Calculated properties

Task: estimate the r2SCAN result for the (01-11) surface plane of Ca3 O4 Zr4 [P-3m1].
Answer: E_surf 1.41 J/m²

Q: What does r2SCAN give for B4 Sc1 [P4/mbm]?
A: The elongation of the equilibrium crystal shape is 1, the flatness of the Wulff polyhedron is 1.09, the surface energy weighted by Wulff facet area fractions is 1.74 J/m², the 5 nm particle formation energy is -0.393 eV/atom and the sphericity Ψ of the equilibrium particle shape is 0.91.

Q: What does HSE06 give for GaAl3O6 [C2/m]?
A: The theoretical minimum direct band gap is 5.81 eV.
Experiment gives GaAl3O6 (alloy, R-3c) a band gap of 7.88 eV (film, XPS energy-loss onset).

Task: estimate the BEEF-vdW against the same mixture relaxed again result for C8 S5 Zr12 [R3m] (compare: mixture).
Answer: BEEF-vdW decomposition energy ΔEd (compound minus competing-phase mixture) 71 meV/atom

Q: What does r2SCAN+rVV10 give for Bi2 Ga2 Sn1 [I4/mmm]?
A: The heat of formation is 0.18 eV/atom.

Q: What does r2SCAN+U give for Fe1 Li3 Ni1 O8 Sc3 [C2]?
A: The signed distance to the hull of all other phases (positive above) is 35 meV/atom.

Q: What does r2SCAN give for Mg1 O6 Ta2 [P321]?
A: The crystal density is 7.74 g/cm^3, the signed distance to the hull of all other phases (positive above) is 37 meV/atom and the atomization energy per atom is 6.96 eV/atom.

Q: What does r2SCAN+U give for Mg10Ni5Sc4O21 [C2/m]?
A: The heat of formation is -2.78 eV/atom.

Q: What does r2SCAN+rVV10 give for Cu3 Te4 V1 [P3m1]?
A: The modulus of rigidity is 11 GPa and the modulus of elasticity in tension is 31 GPa.

Q: What does band alignment in G0W0 (on r2SCAN's bands) give for the (010) surface of V2W8Mo2O35 [P-1] (remark: a learned potential puts a cut that couldn't be used 0.38 J/m² lower)?
A: The G0W0 ionization potential is 8.66 eV and the G0W0 electron affinity of the most stable surface is 5.94 eV.

Q: What does r2SCAN+rVV10 give for the (110) surface plane of I1 Ru1 Sb1 [P2_13]?
A: The E_surf is 1.13 J/m².

Task: estimate the r2SCAN result for GeSeS [P42/nmc].
Answer: crystal density 3.92 g/cm^3, signed distance to the hull of all other phases (positive above) 62 meV/atom and atomization energy per atom 3.40 eV/atom
Experimentally, GeSeS (α) has a density of 4 g/cm³.

Task: estimate the r2SCAN result for the (110) surface plane of Al1 Ca2 Hg1 [Fm-3m] (remark: on (110), N next to Ca, H to Al and Ca).
Answer: r2SCAN E_act for surface dissociation of NH3 (gas-phase initial state) 0.16 eV, r2SCAN activation energy for dissociation of adsorbed NH3 0.95 eV, r2SCAN saddle-point energy for NH3 dissociation 0.16 eV and final-state energy for NH3 dissociation onto adjacent sites (r2SCAN) -1.26 eV

Q: What does r2SCAN give for C3 O2 Zr4 [R-3m]?
A: The B0 is 221 GPa.

Q: What does r2SCAN+rVV10 give for α-PbO2-type GeO2 [Pbcn]?
A: The total magnetic moment per atom is 0.00 Bohr magnetons per atom.

Task: estimate the r2SCAN result for Ba1 Be1 O2 [Fmmm].
Answer: crystal density 4.62 g/cm^3, signed distance to the hull of all other phases (positive above) 124 meV/atom and atomization energy per atom 5.67 eV/atom

Task: estimate the HSEsol result for Ba5 O9 Sr2 [I4/mmm].
Answer: cell volume per atom 17.9 Å3/atom

Q: What does r2SCAN give for the (001) surface plane of Bi3 C2 Zr3 [C2/m] (remark: perhaps lowered by a distortion)?
A: The E_surf is 0.15 J/m².

Q: What does r2SCAN give for Fe1 Mo1 P1 [P-62m]?
A: The largest local moment is 1.76 Bohr magnetons, the μ_0M_s is 0.00 T, the abs((N_↑ − N_↓)/(N_↑ + N_↓)) at EF is 0.00 % and the energy by which FM order is favored over the best competing order is -51 meV per magnetic atom.

Task: estimate the HSE06 result for O25 Re2 Si4 V4 [P-1].
Answer: theoretical minimum direct band gap 5.12 eV and theoretical Eg (with SOC) 5.08 eV

Task: estimate the r2SCAN result for Na2ScIO6 [R-3].
Answer: total magnetic moment per atom 0.00 Bohr magnetons per atom

Q: What does r2SCAN give for the (10-10) surface plane of ordered Zr2W1.5Mo1.5Si [P-6m2]?
A: The E_surf is 2.50 J/m².

Q: What does r2SCAN give for the (131) surface plane of Ni1 Pr2 Sn6 [Cmmm] (no spin)?
A: The E_surf is 0.84 J/m².

Q: What does r2SCAN give for the (0001) surface plane of ordered Ta1.5Nb0.5S3 [P6_322] (slab: large)?
A: The DFT-r2SCAN adsorption energy of atomic hydrogen is -0.82 eV.